formula, space group, functional, formation energy from the elements [eV/atom], measured
Sc3CrO6, R-3, r2SCAN, -3.51, -
Bi3(TeO6)(BO3), P63, PBE+D3, -1.50, -
Co2FeSi, Fm-3m, B3LYP, -0.32, "formation enthalpy = -154 kJ/mol (powder, 298 K, high-temperature direct synthesis calorimetry)"
corundum-type Mg4Nb2O9, -, PBEsol, -2.80, "formation enthalpy = -4424 kJ/mol, or -3.057 eV/atom (powder, DSC heat of reaction of MgO with Nb2O5)"
AlSb, F-43m, r2SCAN, -0.28, formation enthalpy = -50.2 kJ/mol
TiAu2, I4/mmm, PBE+D3, -0.47, -
NASICON-type RbTi2(PO4)3, -, r2SCAN+rVV10, -2.83, -
Bi3O4Cl, C2/c, revTPSS, -1.26, -
scheelite-type SrMoO4, -, r2SCAN, -2.76, formation enthalpy = -370.3 kcal/mol (298 K)
C15 HfV2, -, "HSE06, corrected for spin-orbit coupling", -0.12, -
kesterite-type Cu2ZnGeSe4, -, revTPSS, -0.27, -
Tl2TeBr6, P4/mnc, PBE, -0.62, -